1. Rb₂MoS₄ (space group Pnma, no. 62): r²SCAN volume 30.8 Å³/atom [measured: volume = 30.18 Å³/atom (293 K, diffraction)]
2. Mg3Cd8BeTe12 (space group P1): HSEsol volume 32.5 Å³/atom
3. YB₂C₂ (space group P4/mbm, no. 127): PBEsol volume 10.0 Å³/atom
4. β-brass (CuZn) (space group Pm-3m, no. 221): r²SCAN volume 12.4 Å³/atom [measured: volume = 12.77 Å³/atom (diffraction)]
5. ScGeTe₄ (space group Cmc2₁, no. 36): r2SCAN+D4 volume 30.1 Å³/atom
6. LiSr2InGe2 (space group Pnma): r2SCAN+rVV10 volume 24.9 Å³/atom [measured: volume = 25.23 Å³/atom (293 K, diffraction)]
7. Ba3CeRu2O9 (space group P63/mmc): r²SCAN volume 14.8 Å³/atom [measured: volume = 14.67 Å³/atom (diffraction)]
8. NpSi₂ (space group I4₁/amd, no. 141): r²SCAN volume 19.0 Å³/atom